DFT results

MgY2GeO6 in #148, neutral vacancy on the Ge sublattice (VGe), 40-atom cell
functional: DSH
remark: doubtful: the run may have ended in a false, metastable or unconverged electronic or spin state
theoretical maximum bandgap in the neighbourhood of the Fermi energy: 3.973 eV
theoretical highest occupied to lowest unoccupied eigenvalue gap: 0.000 eV
largest local spin magnetic moment μ_spin: 0.629 μ_B

delafossite ScCuO2 in R-3m, Sn substituting for Sc, 1 in 13
functional: MN15
remark: doubtful
theoretical maximum bandgap in the neighbourhood of the Fermi energy: 2.951 eV
measured: undoped ScCuO2 (3-layer polytype, R-3m): optical gap = 3.88 eV (powder, UV-vis absorption spectra)

MgCdSSe in P3m1, As substituting for S (next to 3 Cd and 1 Mg), 1 in 8
functional: DFT (r2SCAN)
remark: doubtful: the moment doesn't fit the electron count, so bands are partly filled on this k-mesh
theoretical maximum bandgap in the neighbourhood of the Fermi energy: 1.476 eV
theoretical highest occupied to lowest unoccupied eigenvalue gap: 0.000 eV

KYSiS4 in #4, Ba on the Y site (BaY), 1 in 4
functional: hybrid DFT (HSE06)
theoretical maximum bandgap in the neighbourhood of the Fermi energy: 3.544 eV
theoretical highest occupied to lowest unoccupied eigenvalue gap: 0.000 eV